Computed values

strontium iron arsenide (SrFe₂As₂) in I4/mmm / r2SCAN / average volume per atom: 20.0 Å3/atom [expt.: volume 19.04 Å³/atom (diffraction)]
Co6Ta2O9(TeO3)2 in R32 / r²SCAN+U+rVV10 / average volume per atom: 12.3 Å3/atom
Zn3WN4 in Pbca / r2SCAN / average volume per atom: 12.4 Å3/atom
strontium titanium vanadium oxide (SrTiV₂O₈) in C2/m / r2SCAN / average volume per atom: 14.4 Å3/atom
titanium vanadium oxide (Ti₃VO₈) in C222 / r²SCAN+U / average volume per atom: 11.5 Å3/atom
Cs₂BaAu₄ intermetallic in Immm / r2SCAN / average volume per atom: 34.6 Å3/atom
BaSrSn intermetallic in Pnma / r²SCAN+rVV10 / average volume per atom: 40.8 Å3/atom
copper zinc titanium sulfide (Cu₂ZnTiS₄) in I-42m / HSE06 / average volume per atom: 19.2 Å3/atom
TaNi4Pb in P4/nmm / r2SCAN / average volume per atom: 15.3 Å3/atom
SmMgSn intermetallic in I4/mmm / r2SCAN / average volume per atom: 26.6 Å3/atom
zirconium tantalum nitride (ZrTaN₂) in P6₃/mmc / r2SCAN / average volume per atom: 11.2 Å3/atom
C₆KSiSrZn in P-6m2 / r2SCAN / average volume per atom: 15.8 Å3/atom
Co₃Pd intermetallic in R-3m / r2SCAN / average volume per atom: 12.0 Å3/atom
CsNa3In4Te8 in P4/mcc / r²SCAN+rVV10 / average volume per atom: 32.8 Å3/atom
magnesium vanadium oxide (Mg₃V₂O₅) in C2/m / r²SCAN+U / average volume per atom: 9.6 Å3/atom
tungsten carbide (W₃C₂) in P6₃/mmc / r2SCAN / average volume per atom: 11.7 Å3/atom
beryllium aluminum fluoride (BeAlF₅) in P4/n / r2SCAN / average volume per atom: 9.8 Å3/atom
Ac₂NiPdIn intermetallic in Pmc2₁ / r2SCAN / average volume per atom: 26.0 Å3/atom
STe₃Ti₂ in P-3m1 / r²SCAN+rVV10 / average volume per atom: 25.6 Å3/atom
barium platinum oxide (Ba₃PtO) in Pm-3m / r²SCAN+rVV10 / average volume per atom: 29.0 Å3/atom
actinium tin oxide (Ac₂Sn₂O₇) in Fd-3m / r2SCAN / average volume per atom: 14.8 Å3/atom
AlCdGeInP₄ in Pc / HSE06 / average volume per atom: 22.7 Å3/atom
F₄OZn₃ in P-4m2 / r²SCAN+rVV10 / average volume per atom: 14.2 Å3/atom
V2WCr in Fm-3m / r2SCAN / average volume per atom: 13.7 Å3/atom
Hf2Ti19Al39 in Pmmm / r2SCAN / average volume per atom: 15.9 Å3/atom
AlCsN₅Si₂Ta in P3m1 / r²SCAN+rVV10 / average volume per atom: 20.8 Å3/atom
Tb4Zr2N5 in P3m1 / r2SCAN / average volume per atom: 15.3 Å3/atom
S₂SiYZr in P4/nmm / r2SCAN / average volume per atom: 19.9 Å3/atom
scandium titanium nitride (ScTi₅N₄) in C2/m / r2SCAN / average volume per atom: 11.8 Å3/atom
LaMoNb₃S₁₄W₃ in P-6 / r²SCAN+rVV10 / average volume per atom: 20.7 Å3/atom
As₂CuF₂GaLa₄ in P6₃/mmc / r2SCAN / average volume per atom: 23.7 Å3/atom
B₂O₆S in R32 / r²SCAN+rVV10 / average volume per atom: 11.2 Å3/atom